Crystal, Symmetry, System, Method, Remark, Result, expt.
CaBePH, #156, -, SevenNet-0 (machine-learned potential), -, lowest optical phonon at the zone centre (negative if imaginary) 182.7 cm⁻¹, -
TiPdGe, #189, +1% uniaxial strain parallel to [11̄00], PET-OMat-S (machine-learned potential), -, volume 15.9 Å³/atom, "unstrained TiPdGe (P-62m): volume = 15.52 Å³/atom (293 K, diffraction)"
Li₃ScBi₂, #164, -, PBEsol, -, volume 20.5 Å³/atom, -
Zr₂AlO, #194, -, r2SCAN+rVV10, -, volume 15.9 Å³/atom, -
PdTe2Br6, P-1, -, rSCAN, doubtful: it includes the strain energy of another functional's geometry, formation energy -0.52 eV/atom, -
Sc3As2Se, P63/mmc, +3% uniaxial strain along [0001], vdW-DF-cx, -, density of states within about 0.4 eV of the Fermi level 0.347 states/eV per atom, -
Ru4Co2PtNi, Amm2, -, r²SCAN, -, density of states within about 0.2 eV of the Fermi level 0.980 states/eV per atom; spin polarisation near the Fermi level 13.04 %; shear modulus (Hill average) 121.4 GPa; Young's modulus (Hill average) 315.5 GPa; largest spin moment on one atom 1.868 μB; Poisson's ratio (Hill average) 0.299, -
Cd₂SeTe, #129, -, LDA, -, density of states within about 0.2 eV of the Fermi level 0.367 states/eV per atom, -
TaNbVN3, P3m1, +1.5% biaxial strain in the (0001) plane, r²SCAN, -, volume 10.4 Å³/atom, -
Ir₂Ni, #164, under biaxial strain of -1.5% in the (112̄0) plane, MACE-MPA-0 (machine-learned potential), -, "energy relative to the unstrained cell 11.37 meV/atom; mean in-plane stress, positive in tension -9.219 GPa", -
FeAg₂, #62, using the FePd₂ cell parameters, PBEsol+DMFT, -, largest lasting moment of a d shell in the paramagnet 2.458 μB; largest instantaneous moment of a d shell 2.667 μB, -
W₂Pt₄CuNi, #129, -, MACE-MPA-0 (machine-learned potential), -, elastic constant C44 120.8 GPa; Poisson's ratio (Hill average) 0.338; longitudinal speed of sound in a polycrystal 4.848 km/s; transverse speed of sound in a polycrystal 2.401 km/s; elastic Debye temperature 329.1 K, -
TiPt₃, #59, -, r²SCAN, -, formation energy -0.88 eV/atom, -
Cr₄AuGeC₂, #187, -, HSE06, -, elastic constant C33 342.2 GPa; elastic constant C44 63.35 GPa; Poisson's ratio (Hill average) 0.324; longitudinal speed of sound in a polycrystal 6.044 km/s; transverse speed of sound in a polycrystal 3.086 km/s; elastic Debye temperature 461.3 K, -
Mg4Pt3Zn, P4/mmm, -, HSE06, doubtful: it includes the strain energy of another functional's geometry, formation energy -0.78 eV/atom, -
Hf₂MnIr₂NiAl₂, #115, -, r²SCAN, -, lowest optical phonon at the zone centre (negative if imaginary) 98.05 cm⁻¹, -
KUO₃, #221, -, HSE06, -, largest spin moment on one atom 0.870 μB, "ordered moment = 0.2 μB (for U, roughly, at a low temperature, by neutron diffraction, on a powder)"
SnGe₄SiN₈, #6, applied [100]–[010] shear of +3.6%, mBJ, -, electron effective mass 0.32 m_e, -
Sc₂Ru₆B, #225, -, PBEsol, -, formation energy -0.21 eV/atom, -
CoAl₂Si₂, #12, -, MACE-MPA-0 (machine-learned potential), -, shear modulus (Hill average) 53.53 GPa; Young's modulus (Hill average) 139.4 GPa; Poisson's ratio (Hill average) 0.302; longitudinal speed of sound in a polycrystal 6.847 km/s; transverse speed of sound in a polycrystal 3.648 km/s; elastic Debye temperature 503.9 K, -
Ga₄NPAs₂, #25, -, r²SCAN, -, energy relative to the P-4m2 order -5.761 meV/atom, -
Co₉Cu₅, #38, under biaxial strain of +3.6% in the (001) plane, MEAM (force field), -, "energy relative to the unstrained cell 20.80 meV/atom; mean in-plane stress, positive in tension 8.468 GPa", -
YSc₂GaN₄, #47, -, PBEsol, -, hole mass (harmonic mean over directions) 0.347 m_e; shear modulus (Hill average) 115.8 GPa; Young's modulus (Hill average) 290.7 GPa; Poisson's ratio (Hill average) 0.255; longitudinal speed of sound in a polycrystal 8.041 km/s, -
Na₃Ag₃Bi₂, #166, -, HSE06, -, onset of strong absorption (10 per μm) 1.215 eV; reflectance at 589 nm 51.16 %; refractive index at 589 nm 4.494; extinction coefficient at 589 nm 2.574; refractive index at 193 nm 0.866; extinction coefficient at 193 nm 1.564, -